How well do first-principles methods describe PrAg2Si2 (I4/mmm)?

Lattice constant a. Calculations give 4.25 Å with PBE. Measurements give 4.235 Å (diffraction).

Volume. Calculations give 19.32 Å³/atom with r2SCAN, 19.45 Å³/atom with PBE, 19.48 Å³/atom with PET-OMat-S (machine-learned potential) and 19.68 Å³/atom with CHGNet 0.3.0 (machine-learned potential). Measurements give 19.15 Å³/atom (diffraction).

Lattice constant c. Calculations give 10.77 Å with PBE. Measurements give 10.68 Å (diffraction).